## hcp Ag (P63/mmc), +1% uniaxial strain along [1-100]
GGA-PBEsol results
ρ(300 K): 2.0 μΩ·cm
experiment: unstrained Ag (Fm-3m): resistivity = 1.59 μΩ cm (bulk)

## InGaN2 (P-4m2), +2.4% uniaxial strain along [001]
HSE06@PBE results
calculated energy gap: 1.29 eV
experiment: In0.5Ga0.5N (alloy, wurtzite, P63mc): band gap = 1.75 eV (film, 295 K, optical absorption)